First-principles data

* HfNb2Ni6Ga3 [No. 71]: SevenNet-l3i5 (machine-learned potential) (remark: doubtful: the cell and its end members may not have kept one structure) E_mix (ref. NbNi2Ga and HfNi2Ga, both Fm-3m) -5.685 meV per atom
* gold diantimonide [No. 58]: LDA (VWN) theoretical bandgap energy 0.00 eV; vs observed: AuSb2 (Pa-3): band gap = 0 eV (a metal, no gap)
* GaAlB2Sb4 [Amm2]: rSCAN (remark: doubtful: the gap is so narrow that the bands may be crossed or inverted) theoretical bandgap energy 0.11 eV
* CrNi5 [No. 216]: r2SCAN+rVV10 (remark: not the ground state) ΔE_f 0.18 eV per atom
* C3Si4Ge7 [R3m]: LDA volume 16.5 A^3/atom
* W3Ru5 [No. 187]: r²SCAN theoretical bandgap energy 0.00 eV
* Na6OTe2 [No. 164]: PBEsol G_Hill 16.21 GPa, polycrystalline Young's modulus (Hill) 40.35 GPa, C11 48.85 GPa, C12 15.50 GPa, C13 16.69 GPa
* ZrVLi [No. 129], P = 2.5 GPa: SevenNet-0 (machine-learned potential) (remark: doubtful: it relaxed to a cell whose proportions differ from the given one's by over 8%) volume 17.6 A^3/atom